InAl3AsSb3 in Cm, no. 8, +3% biaxial strain in the (001) plane
functional: PBEsol
volume per atom: 29.6 A^3/atom

YSi2 (yttrium silicide) in P6/mmm, no. 191, -0.8% uniaxial strain along [0001]
functional: PET-MAD-S 1.6 (machine-learned potential)
volume per atom: 19.1 A^3/atom
measured: unstrained YSi2 (P6/mmm): volume 17.71 Å³/atom (diffraction)

KAu2PSe4 in I222, no. 23, at 3 GPa
functional: r2SCAN
volume per atom: 25.2 A^3/atom

Al6AsN5 in P31m, no. 157
functional: LDA
volume per atom: 11.7 A^3/atom

Sn2O3 (tin oxide) in R-3, no. 148
functional: rVV10
volume per atom: 17.3 A^3/atom

Li2BiIO6 in Fm-3m, no. 225
functional: LDA
volume per atom: 14.4 A^3/atom

MnFe2Ni in I4/mmm, +1% biaxial strain in the (001) plane
functional: r2SCAN
remark: doubtful: it relaxed to a cell whose proportions differ from the given one's by over 8%
volume per atom: 12.2 A^3/atom

PdTaNbS4Se2 in Cm, no. 8
functional: rev-vdW-DF2
volume per atom: 20.2 A^3/atom

Nb-Ru-Al compound NbRu2Al in Fm-3m, no. 225, +1% uniaxial strain along [111]
functional: SevenNet-0 (machine-learned potential)
volume per atom: 14.9 A^3/atom
measured: unstrained NbRu2Al (Fm-3m): volume 14.43 Å³/atom (diffraction)

LaSF in P6_3/mmc, no. 194
functional: r2SCAN
volume per atom: 19.6 A^3/atom
measured: LaSF (P4/nmm): volume 18.96 Å³/atom (diffraction)

MgTe (magnesium telluride) in Cmc2_1, no. 36
functional: SCAN+rVV10
volume per atom: 33.4 A^3/atom
measured: MgTe (P63mc): volume 33.00 Å³/atom (diffraction)

SrCl4 in P-1
functional: r2SCAN+D3(BJ)-ATM
volume per atom: 28.5 A^3/atom

Al5P3Sb2 in R3m, no. 160, -4.5% biaxial strain in the (10-10) plane
functional: HSE06
volume per atom: 22.4 A^3/atom

WSTe in R3m, no. 160, at 1 GPa
functional: PET-MAD-S 1.6+D3(BJ) (machine-learned potential)
volume per atom: 20.7 A^3/atom

Zr-Sc-Ag compound ZrScAg8 in P4/m, no. 83
functional: r2SCAN+SOC
volume per atom: 17.8 A^3/atom

Rh-Cd compound Rh5Cd in P4/mmm, no. 123
functional: r2SCAN
volume per atom: 14.5 A^3/atom